Calculated properties

With LDA, we obtain for a two-dimensional crystal of SrBiS2F [P4/nmm, No. 129] (number of layers: 1) an ionization potential of 5.42 eV. Calculations on WC-type VN [P-6m2] with revPBE (remark: doubtful) yield a density of states within about 0.2 eV of the Fermi level of 0.151 states/eV per atom. With r2SCAN, we obtain for a neutral O interstitial in beta′-MoO3 [P21/c] (32-atom cell) a largest shift of a host atom of 0.800 Å. With LDA, we obtain for HfCoNiSi2 [P4/nmm, No. 129] a density of states within about 0.2 eV of the Fermi level of 0.524 states/eV per atom. Calculations on ordered Sn0.2Ge0.2Si0.6 [R3m, No. 160] with rev-vdW-DF2 yield a density of states within about 0.4 eV of the Fermi level of 0.054 states/eV per atom. Calculations on a neutral C-on-Si antisite (next to 1 C) in Si7C [P-43m] (32-atom cell) with GFN1-xTB (tight binding) yield a density of states within about 0.4 eV of the Fermi level of 0.235 states/eV per atom. With PBEsol, we obtain for scheelite-type ZrGeO4 an energy of formation of -2.65 eV per atom. Calculations on Ti2VCN2 [P3m1, No. 156] with PBEsol yield a lowest optical phonon at the zone centre (negative if imaginary) of 178.7 cm⁻¹. With LDA, we obtain for a two-dimensional crystal of 1T-PtSe2 [P-3m1, No. 164] (N = 4 layers) (remark: doubtful) a density of states within about 0.2 eV of the Fermi level of 0.201 states/eV per atom. Measurements on undoped SiO2 (P42/mnm) find an optical gap of 8.75 eV (single crystal, 290 K, optical absorption threshold). With LDA, we obtain for neutral Li in an interstitial position in stishovite (SiO2) [P4_2/mnm, No. 136] (24-atom supercell) a calculated widest gap near the Fermi level of 5.472 eV and a calculated gap between filled and empty levels of 0.000 eV. In the lab, PbTiO3 (P4mm) shows a = 3.9, c = 4.151 Å (diffraction). Calculations on PbTiO3 [P4mm, No. 99] with LDA yield a lattice constant a of 3.865 Å and a lattice constant c of 4.032 Å. With PBE, we obtain for Cs4IrCuC4 [P-3m1, No. 164] a calculated band gap of 0.89 eV. With HSE06@PBE, we obtain for Ruddlesden-Popper Ba2SnO4 a calculated band gap of 4.35 eV. With PBEsol+SOC, we obtain for Ge9SnSi2 [Cm, No. 8] (remark: doubtful: it includes the strain energy of another functional's geometry) an energy of formation of 0.05 eV per atom. Calculations on a neutral O interstitial in smithsonite (ZnCO3) [R-3c] (40-atom cell, from the pure elements) with PBEsol yield a defect formation energy of 2.89 eV. Calculations on a neutral Ge vacancy (site 4 of 9) in Ge9Sn [R3m] (30-atom cell, Sn-rich) with PBEsol (remark: doubtful) yield a defect formation energy of 2.45 eV. Calculations on the neutral O vacancy (site 2 of 4) in ordered Sn0.5Si0.5O2 [Pc, No. 7] (24-atom supercell) with r2SCAN yield a mean outward shift of the defect site's first shell of neighbours of -0.218 Å. Calculations on a neutral O vacancy (next to 4 Mg and 2 Zn) in Mg2ZnO3 [P21/m] (24-atom cell, from the pure elements) with PBEsol yield a defect formation energy of 5.56 eV. Calculations on a two-dimensional crystal of InSb3Se4Te2 with PBE (remark: doubtful) yield an electron affinity of 4.77 eV. With r2SCAN+rVV10, we obtain for a neutral Te-on-Se antisite (site 3 of 3) in WMoSe3Te [P3m1] (24-atom cell, from the pure elements) (remark: doubtful: it includes the strain energy of another functional's geometry) a defect formation energy of 0.87 eV. Calculations on Ce2Cu3Zn [Cm] with PBEsol yield a lattice constant a of 9.786 Å, a lattice constant b of 4.413 Å, a lattice constant c of 6.301 Å, a density of 8.379 g/cm³, a mean distance to the nearest neighbour of 2.642 Å and a β of the conventional cell of 128.6 °. Calculations on the (11-20) surface of trigonal BaSi2 [P-3m1] (10.1 Å film) with PBEsol yield a density of states within about 0.2 eV of the Fermi level of 0.327 states/eV per atom. Calculations on TiTaGe2(010) [Amm2, No. 38] (9.1 Å thick) with PBE yield a work function of 3.77 eV. With SevenNet-0 (machine-learned potential), we obtain for BaPbTi2O6 [Pmm2] a volume of 14.1 Å³ per atom.